Computed values

compound & space group & case & theory & remark & calculated smallest direct gap [eV] & observed \\
\hline
Y$_{3}$TlZnP$_{4}$ & P$\bar{4}$3m & +1.6% uniaxial deformation along [111] & HSE06@PBE & - & 2.433 & - \\
ordered GaSe$_{0.5}$S$_{0.5}$ & P3m1 & - & HSE06@PBE & - & 1.880 & - \\
lithium fluoride (LiF) & Fm$\bar{3}$m & - & HSE06@PBE & - & 11.04 & band gap 13.6 eV (NaCl structure) \\
ordered W$_{0.5}$Mo$_{0.5}$S$_{0.5}$Te$_{1.5}$ & P3m1 & -1% biaxial strain parallel to (0001) & DFT-LDA & - & 0.498 & - \\
W4S5Se3 & Cm & Cm order with 40% unlike pairs & GFN1-xTB (tight binding) & - & 1.828 & - \\
zinc-blende SiGe & F-43m & at 3 GPa & HSE06@PBE & - & 3.158 & - \\
ordered Cd$_{0.5}$Zn$_{0.5}$SnO$_{2}$ & Pmm2 & - & PBE+D3(BJ) & - & 1.256 & - \\
PbBe$_{4}$SSe$_{4}$ & Imm2 & - & DFT (PBEsol) & - & 0.923 & - \\
ordered Hf$_{0.5}$Zr$_{0.25}$Ti$_{0.25}$O$_{2}$ & Pm & -2.4% biaxial strain parallel to (001) & r2SCAN0 & - & 5.692 & - \\
Y2Sc5GaN8 & P4/mmm & +2% biaxial strain in the (001) plane & DFT (PBEsol) & doubtful: the gap is so narrow that the bands may be crossed or inverted & 0.017 & - \\
Cd4SeS3 & P-43m & - & DFT (PBEsol) & - & 0.841 & - \\
ordered Mg$_{0.25}$Zn$_{0.75}$O & P3m1 & +1.6% uniaxial deformation along [1$\bar{1}$00] & HSE06@PBE & - & 3.051 & Mg0.25Zn0.75O (alloy, P63mc): band gap 3.83 eV (film, optical absorption) \\
Sn$_{4}$PbGeTe$_{6}$ & C2/m & - & HSEsol & - & 0.418 & - \\
Pb$_{2}$SnTiO$_{6}$ & I4mm & - & PBEsol+U & - & 2.636 & - \\
NaLaS2 & I41/amd & started as I41/amd & hybrid DFT (HSE06) & - & 3.300 & - \\
indium monosulfide (InS) & R3m & in the InSe lattice & HSE06@PBE & - & 0.842 & unstrained InS (orthorhombic, Pnnm): smallest direct gap 2.58 eV (single crystal, 10 K, optical absorption) \\
ordered Sn$_{0.5}$Ge$_{0.25}$Si$_{0.25}$O$_{2}$ & Pm & +1.5% biaxial strain in (001), no Poisson relaxation & DFT (PBE) & - & 0.841 & - \\
YLuSi$_{2}$O$_{7}$ & C2/m & -1.5% biaxial strain in (100), no Poisson relaxation & HSE06@PBE & - & 6.825 & - \\
Cs4HFI2 & Cmmm & - & WC & - & 3.487 & - \\
CsLaMoO$_{5}$ & P4/nmm & - & revPBE & - & 3.128 & - \\
PHF$_{2}$ & P2$_{1}$2$_{1}$2$_{1}$ & -2.25% biaxial strain in (001), no Poisson relaxation & r2SCAN+D3(BJ) & - & 3.217 & - \\
ordered Sn$_{0.5}$Si$_{0.5}$O$_{2}$ & Cmmm & shear strain of +3% between the [010] and [100] directions & PBE0@PBE & - & 4.762 & - \\
HfSi$_{3}$C$_{4}$ & P3m1 & - & hybrid DFT (HSE06) & - & 1.577 & - \\
GeBi$_{3}$SbS$_{7}$ & P3m1 & -3% biaxial strain in (0001), no Poisson relaxation & DFT-LDA & doubtful: the gap is so narrow that the bands may be crossed or inverted & 0.097 & - \\
CuPt-ordered Ga2PAs & R3m & -1.5% biaxial strain in the (11-20) plane & r2SCAN+D3(BJ) & - & 1.452 & GaP0.5As0.5 (alloy, F-43m): smallest direct gap 2.04 eV (polycrystal, 1e+17 carriers per cm³, 300 K, electroreflectance) \\
Cu2GaAlO4 & P-3m1 & - & HSE06+D3(BJ) & - & 3.924 & - \\
ordered W$_{0.5}$Mo$_{0.5}$SSe & P3m1 & - & PBE0 & - & 2.583 & W0.5Mo0.5SSe (alloy, P63/mmc): optical gap 1.74 eV (nanostructure, UV-Vis absorbance) \\
Pb2LaNbO6 & Pmm2 & - & PBE0@PBE & - & 3.839 & - \\
Pb2HfTiO6 & Fm-3m & - & PBE+U & - & 2.530 & - \\
La$_{2}$BiAlO$_{6}$ & P$\bar{6}$m2 & - & PBEsol0 & - & 4.387 & - \\
MgLa$_{2}$P$_{2}$Te & P$\bar{6}$m2 & - & HSE06@PBE & - & 2.299 & - \\
InAl$_{2}$Sb$_{3}$ & P3m1 & - & DFT (PBE) & - & 0.435 & - \\